{"compound": "K2CrH5", "space_group": "P4/mmm", "method": "HSE06 hybrid DFT", "net magnetic moment [μB per atom]": 0.00}
{"compound": "Co2PdPt5 intermetallic", "space_group": "I4/mmm", "system": "uniaxial strain ∥ [001]: +2.4%", "method": "r2SCAN+rVV10", "net magnetic moment [μB per atom]": 0.77}
{"compound": "Rh6CuNiAl4 intermetallic", "space_group": "I4/mmm", "system": "biaxially strained by -1.5% in the (100) plane", "method": "HSE06 hybrid DFT", "net magnetic moment [μB per atom]": 0.14}
{"compound": "nickel germanide NiGe2", "space_group": "Fm-3m", "system": "using the NiSi2 cell parameters", "method": "rSCAN", "net magnetic moment [μB per atom]": 0.00}
{"compound": "Fe3MoAl2 intermetallic", "space_group": "P3m1", "method": "HSE06 hybrid DFT", "net magnetic moment [μB per atom]": 1.33}
{"compound": "CoNi3Cu2", "space_group": "P2/m", "method": "PBEsol+SOC", "net magnetic moment [μB per atom]": 0.50}
{"compound": "cobalt palladium copper nitride CoPdCu2N", "space_group": "P4/mmm", "system": "biaxially strained by -4.5% in the (001) plane", "method": "r2SCAN+SOC", "net magnetic moment [μB per atom]": 0.36}
{"compound": "Co5NiAl2 intermetallic", "space_group": "I4/mmm", "method": "r2SCAN+rVV10", "net magnetic moment [μB per atom]": 0.93}
{"compound": "Eu2Au4ZnGaIn2", "space_group": "C222", "method": "HISS", "net magnetic moment [μB per atom]": 1.43}
{"compound": "MnFe2Ge", "space_group": "Fm-3m", "method": "HSE06 hybrid DFT", "net magnetic moment [μB per atom]": 2.47, "experiment": "MnFe2Ge (alloy, P63/mmc): saturation moment per atom 1.375 μB (saturation magnetization)"}
{"compound": "zirconium titanium vanadium oxide ZrTiV2O8", "space_group": "P1", "method": "r2SCAN meta-GGA", "net magnetic moment [μB per atom]": 0.17}
{"compound": "MoTeS4", "space_group": "P2/m", "system": "biaxially strained by +1% in the (100) plane", "method": "HSE06 hybrid DFT", "net magnetic moment [μB per atom]": 0.33}
{"compound": "MnNi5 intermetallic", "space_group": "Cmmm", "method": "SOGGA", "net magnetic moment [μB per atom]": 0.99}
{"compound": "Ni8Sn intermetallic", "space_group": "I4/mmm", "method": "PBEsol+SOC", "net magnetic moment [μB per atom]": 0.26}
{"compound": "chromium indium gallium oxide Cr2InGaO6", "space_group": "Pm", "system": "using the Mo2InGaO6 cell parameters", "method": "BEEF-vdW", "net magnetic moment [μB per atom]": 0.58}
{"compound": "ThCr2Si2-type Co2LaP2", "system": "external pressure of 6 GPa", "method": "vdW-DF2", "net magnetic moment [μB per atom]": 0.17, "experiment": "Co2LaP2 (I4/mmm) at ambient pressure: saturation moment per atom 0.16 μB"}
{"compound": "NbCo2Zn", "space_group": "Fm-3m", "method": "r2SCAN+SOC", "net magnetic moment [μB per atom]": 0.26}
{"compound": "cobalt copper chromium sulfide CoCuCrS4", "space_group": "P222", "method": "PBEsol+SOC", "net magnetic moment [μB per atom]": 0.27}
{"compound": "MoFe8 intermetallic", "space_group": "I4/mmm", "system": "using the MoCr8 cell parameters", "method": "DFT (PBEsol)", "remark": "doubtful", "net magnetic moment [μB per atom]": 1.85}
{"compound": "Ni2AuCu intermetallic", "space_group": "P4/mmm", "method": "HSE06 hybrid DFT", "net magnetic moment [μB per atom]": 0.48}
{"compound": "Y3Fe2Cd intermetallic", "space_group": "P4/mmm", "method": "r2SCAN meta-GGA", "remark": "doubtful: it relaxed to a cell whose proportions differ from the given one's by over 8%", "net magnetic moment [μB per atom]": 0.58}
{"compound": "MnPd2In intermetallic", "space_group": "Fm-3m", "method": "rVV10+SOC", "net magnetic moment [μB per atom]": 1.03}
{"compound": "barium iridium nickel oxide Ba2IrNiO6", "space_group": "Fm-3m", "system": "biaxially strained by +2% in the (001) plane", "method": "r2SCAN+rVV10", "net magnetic moment [μB per atom]": 0.50}
{"compound": "CrSiTe3", "space_group": "R-3", "system": "+0.8% uniaxial strain along [1-100]", "method": "HISS", "net magnetic moment [μB per atom]": 0.60, "experiment": "unstrained CrSiTe3 (layered van der Waals honeycomb, R-3): saturation moment per atom 0.6 μB (single crystal, 2 K, isothermal magnetization)"}